First-principles data

compound; symmetry; case; theory; result; measured
LaSnPb2; P4/mmm; -; GGA-PBEsol; density of electronic states g(E) within roughly 0.2 eV on either side of the Fermi level 0.643 states/eV per atom; -
MgTiInC; No. 187; -; r²SCAN; density of electronic states g(E) within roughly 0.2 eV on either side of the Fermi level 0.293 states/eV per atom; -
CsCl-type TiAu; -; -; DFT-LDA; "density of electronic states g(E) within roughly 0.2 eV on either side of the Fermi level 1.691 states/eV per atom; mean Fermi velocity ⟨vF⟩ 2.767 10⁵ m/s; highest spin magnetic moment among all atomic sites 0.000 Bohr magnetons"; TiAu (orthorhombic Pmma): ordered moment 0.15 μB (for Ti, neutron diffraction)
LaPt2Si2; P4/nmm; -; GGA-PBEsol; density of electronic states g(E) within roughly 0.2 eV on either side of the Fermi level 0.527 states/eV per atom; -
NbTaRuCo5; No. 25; at 7.5 GPa; GGA-PBEsol; density of electronic states g(E) within roughly 0.2 eV on either side of the Fermi level 0.961 states/eV per atom; -
As; Pm-3m; -; GGA-PBEsol; "density of electronic states g(E) within roughly 0.2 eV on either side of the Fermi level 0.421 states/eV per atom; mean Fermi velocity ⟨vF⟩ 16.04 10⁵ m/s"; -
Si5C3; No. 6; at 12 GPa; PBEsol+D3; density of electronic states g(E) within roughly 0.2 eV on either side of the Fermi level 0.233 states/eV per atom; -
Na2VOsO6; No. 148; -; GGA-PBEsol; density of electronic states g(E) within roughly 0.2 eV on either side of the Fermi level 0.329 states/eV per atom; -
VHfS2Se2; -; two-dimensional structure, uniaxial strain of -1% parallel to the shortest primitive vector; GGA-PBEsol; "density of electronic states g(E) within roughly 0.2 eV on either side of the Fermi level 0.449 states/eV per atom; spin polarisation in the vicinity of the Fermi level 69.10 %; highest spin magnetic moment among all atomic sites 1.054 Bohr magnetons; strain-induced change in total energy 0.900 meV atom⁻¹; uniaxial membrane stress (negative in compression) -0.729 N/m"; -
HfNbC2; P-6m2; on the lattice of TiNbC2; r²SCAN; "density of electronic states g(E) within roughly 0.2 eV on either side of the Fermi level 0.524 states/eV per atom; mean Fermi velocity ⟨vF⟩ 3.538 10⁵ m/s"; -
MnP-type NiSi; No. 62; -; DFT-LDA; density of electronic states g(E) within roughly 0.2 eV on either side of the Fermi level 0.249 states/eV per atom; -
Pb2TiTaO6; No. 123; -; GGA-PBE; "density of electronic states g(E) within roughly 0.2 eV on either side of the Fermi level 0.313 states/eV per atom; spin polarisation in the vicinity of the Fermi level 24.17 %"; -